| crystal | symmetry | case | method | calculated band gap [eV] | measured |
|---|---|---|---|---|---|
| GaCl2I | P-1 | at 0.5 GPa | HSE06+D3 | 4.35 | - |
| Lu₃MgN | #221 | - | TM | 0.00 | - |
| inverse spinel Cd₂O₄Sn | #74 | - | MVS | 1.15 | - |
| Be | #194 | [0001], [112̄0] shear strain component = +1.8% | SCAN+rVV10 | 0.00 | unstrained Be (P63/mmc): band gap 0 eV (a metal, no gap) |
| NiAs-type MgSe | #194 | - | HSE06 hybrid DFT | 3.36 | MgSe (zincblende, F-43m): band gap 4.0 eV |
| C₂N₄Ti₃V₃ | #156 | - | WC | 0.00 | - |
| Al₄CuLa₂Pd | #38 | - | HSE06 hybrid DFT | 0.00 | - |
| Cu₄Ti₃ | #139 | -1% (001) biaxial strain | HSE06 hybrid DFT | 0.00 | - |
| Cs2KLa3Te5Se | P1 | - | HSE06 hybrid DFT | 2.36 | - |
| CsWBr6 | R-3m | +3% biaxial strain in the (0001) plane | DFT-LDA | 0.00 | - |
| PdRu₇Si₄ | #121 | - | mBEEF | 0.00 | - |
| perovskite LaO₃Sc | - | +1.6% biaxial strain parallel to (001), zero out-of-plane strain | evGW0@PBEsol | 7.17 | unstrained LaO3Sc (Pnma): band gap 6.0 eV (onset of optical conductivity) |